[Stillinger-Weber (force field)] ordered Cd₀.₇₅Hg₀.₂₅Te (Amm2): maximum phonon frequency at Γ (simulation cell) = 222.9 cm-1, ΔE_mix vs. P42/mnm CdTe and P42/mnm HgTe = -0.339 meV per atom
[MACE-MPA-0 (machine-learned potential)] TaNiGa (P-6m2): G_H = 78.75 GPa, Hill-averaged Young's modulus = 208.3 GPa, C11 = 319.1 GPa, C12 = 152.5 GPa, C13 = 147.2 GPa, C33 = 244.7 GPa
[HISS] lead tin selenide (PbSn₄Se₅) (R3̄m): cell volume per atom = 27.4 A^3/atom
[DFT-LDA] half-Heusler TaPtGa: incompressibility = 205 GPa
[PBEsol+DMFT] MnTiF₆ (manganese hexafluorotitanate) (Fm3̄m): maximum long-time d-shell magnetic moment in the paramagnetic phase = 4.906 μB, largest instantaneous d-shell magnetic moment = 4.915 μB
[PET-OMat-S (machine-learned potential)] hexagonal iron germanide (P6/mmm), -2.4% uniaxial strain parallel to [11̄00] (remark: without LO-TO splitting): highest Γ-point phonon frequency = 324 cm-1; vs experiment: unstrained FeGe (cubic B20, P213): highest zone-centre phonon = 290 cm⁻¹ (single crystal, far-infrared reflectivity)
[PET-OMAD-S (machine-learned potential)] LiZnP (lithium zinc phosphide) (P6₃mc): G_H = 43.59 GPa, Hill-averaged Young's modulus = 107.9 GPa, C11 = 136.1 GPa, C12 = 64.26 GPa, C13 = 23.22 GPa, C33 = 129.7 GPa
[DFT (r2SCAN)] GaAs (gallium arsenide) (P6₃/mmc) (remark: doubtful): ⟨v_F⟩ = 8.111 10⁵ m/s
[hybrid DFT (HSE06)] chalcopyrite BeSnP₂: theoretical bandgap energy = 1.67 eV
[r²SCAN+rVV10] ordered AlSiTe₀.₅S₀.₅ (P2/m): cell volume per atom = 24.4 A^3/atom
[DFT (r2SCAN)] intermetallic MgZrZn₂ (Amm2): DOS within ~0.2 eV of E_F = 0.536 states/eV per atom, ⟨v_F⟩ = 4.151 10⁵ m/s, unscreened plasma energy averaged over polarisation directions = 3.934 eV, bulk resistivity × MFP, directional mean = 15.76 10⁻¹⁶ Ω m²
[DFT (PBEsol)] HfAuCu4 (F-43m): cell volume per atom = 13.4 A^3/atom